{"compound": "MnTe2", "space_group": "Pa-3, No. 205", "method": "PBE", "density of states within about 0.4 eV of the Fermi level [states/eV per atom]": 0.809, "spin polarisation near the Fermi level [%]": -71.37, "largest spin moment on one atom [μB]": 1.229, "experiment": "ordered moment = 4.28 μB (for Mn, at 4 K)"}
{"compound": "MnS2", "space_group": "Pa-3, No. 205", "system": "on the lattice of MnSe2", "method": "PBEsol", "remark": "doubtful", "density of states within about 0.4 eV of the Fermi level [states/eV per atom]": 0.855}
{"compound": "Ba3Au2", "space_group": "R-3", "system": "at 3 GPa", "method": "LDA", "density of states within about 0.4 eV of the Fermi level [states/eV per atom]": 0.816}
{"compound": "spinel LiTi2O4", "system": "+0.75% biaxial strain in the (001) plane", "method": "GFN1-xTB (tight binding)", "density of states within about 0.4 eV of the Fermi level [states/eV per atom]": 0.504, "energy relative to the unstrained cell [meV/atom]": 0.482, "mean in-plane stress, positive in tension [GPa]": 1.168}
{"compound": "Ta3SnS6", "space_group": "P63/mcm, No. 193", "system": "-2.4% biaxial strain in the (11-20) plane, other dimensions held", "method": "PBEsol", "remark": "doubtful", "density of states within about 0.4 eV of the Fermi level [states/eV per atom]": 0.256}
{"compound": "Al3B3N4P2", "space_group": "Amm2, No. 38", "method": "r2SCAN+D3(BJ)", "density of states within about 0.4 eV of the Fermi level [states/eV per atom]": 0.130}
{"compound": "Lu2ScGa9", "space_group": "P-3m1, No. 164", "method": "PBE", "remark": "doubtful", "density of states within about 0.4 eV of the Fermi level [states/eV per atom]": 0.404}
{"compound": "W3MoSe2Te6", "space_group": "Pm, No. 6", "method": "r2SCAN+D3(BJ)", "density of states within about 0.4 eV of the Fermi level [states/eV per atom]": 0.230}